Computed values

formula  symmetry  case  theory  remark  result  expt.
Ga2AlNAs2  I-4m2  -  r2SCAN meta-GGA  -  enthalpy of formation -0.31 eV/atom  -
ZrSi$_{7}$C$_{8}$  P3m1  -  DFT-LDA  -  average electron effective mass 0.96 m₀  -
Ba2AgAuBi2  P-6m2  -2% uniaxial strain along [0001]  DFT-LDA  -  unit cell dimension a 4.868 Å; crystal density 9.123 g/cm³; nearest-neighbor distance averaged over all atoms 3.063 Å; shortest Ag nearest-neighbour distance 2.811 Å; longest Ag–X distance (X = first-shell neighbor) 2.811 Å; mean transverse strain ε$_{trans}$ 0.328 %  -
LaBiFe2O6  R3  -  HSE06 hybrid DFT  -  calculated smallest direct gap 3.288 eV; maximum site-projected spin moment 4.128 μ_B  LaBiFe2O6 (orthorhombic perovskite, Pnma): band gap = 2.17 eV (ceramic, UV-Vis-NIR diffuse reflectance)
Zr$_{2}$Nb$_{3}$CN$_{4}$  Immm  -3% biaxial strain in the (001) plane  DFT (PBE)  -  cell volume per atom 11.1 Å3/atom  -
Ta2NbMoP4  Pmm2  -  r2SCAN meta-GGA  -  electronic density of states near the Fermi level (within about 0.2 eV) 0.306 states/eV per atom  -
Cd3HgSe3Te  P3m1  -  DFT (PBEsol)  -  calculated band-gap energy 0.00 eV  -
CsCl-type LiAu  Pm-3m  +1% biaxial strain in the (111) plane  r2SCAN meta-GGA  -  electronic density of states near the Fermi level (within about 0.2 eV) 0.222 states/eV per atom; mean Fermi velocity ⟨v$_{F}$⟩ 11.63 10⁵ m/s; E$_{strain}$ 0.754 meV/atom; half-trace of the in-plane stress tensor (compression negative) 1.333 GPa  -
HfTiO4  P21/c  -2% uniaxial strain along [100]  PET-MAD-S 1.6 (machine-learned potential)  -  cell volume per atom 11.4 Å3/atom  -
NaAlTe$_{2}$  I4/mcm  -  DFT (PBEsol)  -  cell volume per atom 27.9 Å3/atom  -
Sn$_{2}$Si$_{3}$CGe$_{4}$  Imm2  -1% biaxial strain in the (001) plane  vdW-DF  -  cell volume per atom 23.4 Å3/atom  -
KVW$_{2}$O$_{9}$  Cmmm  -  PBE+U  -  unit cell dimension a 7.472 Å; cell parameter along the b axis 12.70 Å; cell length c 3.832 Å  -
SnClF  P63/mmc  -  HSE06 hybrid DFT  -  calculated smallest direct gap 3.135 eV  -
CsLiCrO$_{4}$  F$\bar{4}$3m  -  SevenNet-l3i5 (machine-learned potential)  without LO-TO splitting  highest Γ-point phonon frequency 893 cm^-1  -
Sr$_{2}$HfPbO$_{6}$  Fm$\bar{3}$m  -  DFT-LDA  -  calculated band-gap energy 2.71 eV  -
In$_{3}$GaSb$_{4}$  Cm  -1.5% biaxial strain in the (001) plane  MACE-MPA-0 (machine-learned potential)  -  cell volume per atom 33.9 Å3/atom  -